Simulation summary

In3O (P-3m1)
functional: r2SCAN
volume: 21.1 A^3/atom

Al2SeO6 (P42/mnm), temperature: 300
functional: r2SCAN
lattice thermal conductivity along the c axis at 300 K (BTE, r2SCAN): 42.50 W/(m·K)

Sc2Si4O11 (P-1)
functional: r2SCAN
K0: 124 GPa

delafossite LuAgO2 (R-3m)
functional: r2SCANh
net magnetic moment μ: 0.00 μB per atom

KNiO2 (Pbca)
functional: r2SCAN+U
maximum local magnetic moment: 1.81 μ_B
magnetization: 0.00 T
min(E_non-FM) − EFM: -186.6 meV per magnetic atom

CoNiBe2 (P4/mmm)
functional: r2SCAN+rVV10
net magnetic moment μ: 0.00 μB per atom

GaAl2Sb3 (Cc)
functional: r2SCAN+rVV10
net magnetic moment μ: 0.00 μB per atom

ordered NiSb0.5As0.5 (Pmmn)
functional: r2SCAN
net magnetic moment μ: 0.00 μB per atom

Bi4W2O11Te (P2/c)
functional: r2SCANh
net magnetic moment μ: 0.00 μB per atom

ScGa2Al (P4/mmm), (221) surface
functional: r2SCAN
specific surface energy: 1.18 J m-2

Na7BiMg2HgTeO12 (C2)
functional: r2SCAN
lattice thermal conductivity along the most conductive direction at 300 K (BTE, r2SCAN): 2.05 W/(m·K)

LiTa8Mo4N16 (P4/mmm)
functional: r2SCAN+rVV10
K0: 329 GPa

Cs8AuTl6In5 (P63/m)
functional: r2SCAN+rVV10
theoretical density: 5.97 g/cm3
E_compound − E_competing phases: -1 meV/atom
cohesive energy Ec: 2.15 eV atom⁻¹

Li2MgMo6CN8 (R3m)
functional: r2SCAN
E_form: -0.74 eV atom⁻¹

BiCu2O2(PO4) (Pnma)
functional: HSE06
maximum local magnetic moment: 0.75 μ_B
magnetization: 0.00 T
min(E_non-FM) − EFM: -10 meV per magnetic atom

WSi2 (P6222)
functional: Boltzmann transport with scattering in proportion to the density of states (r2SCAN's bands fitted to HSE06's, with spin-orbit coupling)
Seebeck coefficient α (no doping, 600 K, 1/τ ∝ DOS): -185 uV/K
Seebeck coefficient at 600 K and an electron concentration of 10²⁰ cm⁻³ with a scattering rate proportional to the density of states: -102 uV/K
p-type Seebeck coefficient S (10²⁰ cm⁻³, 600 K, DOS-proportional scattering): 154 uV/K

LiAlW2N4 (Pnnm)
functional: r2SCAN
net magnetic moment μ: 0.00 μB per atom

VWO4 (Cmmm)
functional: r2SCAN+U
maximum local magnetic moment: 1.55 μ_B
magnetization: 0.53 T
min(E_non-FM) − EFM: 2 meV per magnetic atom

CrVO4 (Pnc2)
functional: r2SCAN+U
maximum local magnetic moment: 2.37 μ_B
magnetization: 0.60 T
min(E_non-FM) − EFM: 11 meV per magnetic atom
measured: CrVO4 (Cmcm): ordered moment = 2.1 μB (powder, for Cr, 4.2 K, low-resolution neutron diffraction)

IrAsS (Pbca)
functional: r2SCAN+rVV10
calculated energy band gap: 1.84 eV

TiPdAu3 (Cm)
functional: LDA
K0: 207 GPa

SmNiH3 (Cmcm)
functional: r2SCAN
remark: 4f moments left out
net magnetic moment μ: 0.17 μB per atom

Sn18Ge5 (I-43m)
functional: r2SCAN
volume: 35.3 A^3/atom

Na2Ba2O (P63/mmc), (10-10) slab
functional: r2SCAN
specific surface energy: 0.25 J m-2